Simulation summary

formula & space group & expt. & functional & volume per atom [A^3/atom] \\
\hline
YNbO₄ (yttrium niobate) & Cmmm, orthorhombic & YNbO4 (C2/c): volume 12.36 Å³/atom (diffraction) & r2SCAN & 13.3 \\
InBNP & P-6m2, hexagonal & - & rVV10 & 18.2 \\
LuMg₃ & Pm-3m, cubic & - & PET-OMAD-S (machine-learned potential) & 23.8 \\
In₂Ga₂P₂SbAs & Pmm2, orthorhombic & - & SevenNet-0 (machine-learned potential) & 26.4 \\